Simulation summary

r2SCAN run on K3W4O12 (Im-3m) finished: net magnetic moment μ = 0.00 Bohr magnetons per atom
r2SCAN run on BaNb2O3 (Cmcm), (010)-oriented surface finished: WF = 1.97 eV
r2SCAN run on Co3Al5O12 (R3), (11-20) surface, no spin (remark: may be polar) finished: E_surf = 2.40 J/m^2
G0W0 with spin-orbit coupling run on Cd3Sn2TeI4Br4 (P-3m1) finished: calculated energy gap = 1.28 eV
HSE06 run on NaGdCl4 (P-1) finished: calculated energy gap = 5.68 eV
r2SCAN run on Ir3CuSn4 (Pmn21) finished: compression modulus = 145 GPa
r²SCAN+rVV10 run on Na2Mg7Sn2As8 (P-4m2) finished: net magnetic moment μ = 0.00 Bohr magnetons per atom
r2SCAN run on Re10OsC3N2 (P-6m2) finished: theoretical density = 18.87 g/cm³, energy relative to the most stable decomposition products = 23 meV per atom, cohesive energy per atom = 7.31 eV per atom, electronic density of states at the Fermi level N(EF) = 0.30 per eV per atom
r²SCAN+D4 run on Nb2TeBr3 (C2/m) finished: theoretical density = 5.74 g/cm³
r²SCAN+rVV10 run on CsScTe2 (R-3m) finished: theoretical density = 5.07 g/cm³, energy relative to the most stable decomposition products = -34 meV per atom, cohesive energy per atom = 3.98 eV per atom
r²SCAN+rVV10 run on RbZr2Au3Ga3 (P-6m2) finished: formation enthalpy = -0.54 eV per atom
r²SCAN+rVV10 run on Zr2SiAs3 (P-4m2) finished: formation enthalpy = -0.93 eV per atom
r2SCAN run on WFeSi (F-43m) finished: average volume per atom = 13.9 A^3/atom
HSE06 run on ZrW2O8 (P-1) finished: calculated smallest direct band-gap energy Eg,dir = 3.50 eV; vs measured: ZrW2O8 (P213): optical gap = 4.0 eV (at an unstated temperature)
r2SCAN run on HfNTe (P4/nmm), (001)-oriented surface finished: E_surf = 0.04 J/m^2
r2SCAN run on Nb6Tc7Al (R-3), (3-2-12)-oriented surface finished: WF = 4.51 eV